DFT results

formula  space group  case  theory  volume [Å³/atom]  observed
PbCd$_3$Se$_4$  Cm  -  r2SCANh  29.3  -
LiYPdSn  F-43m  -  DFT-PBEsol  18.4  -
BaLaTi$_2$O$_6$  P4/mmm  -  MACE-MPA-0 (machine-learned potential)  12.8  -
Ti$_2$NbZn  I4/mmm  -  DFT-PBEsol  15.9  -
Al$_2$B$_2$P$_3$As  P3m1  -  DFT-r2SCAN  16.5  -
L12 TiIr$_3$  Pm-3m  -  r2SCAN+rVV10  14.2  volume 14.21 Å³/atom (diffraction)
Rh2Ni3  Immm  -0.5% biaxial strain in the (100) plane  DFT-r2SCAN  12.0  -
NaBaLaI$_6$  P3  -  DFT-HSE06  38.7  -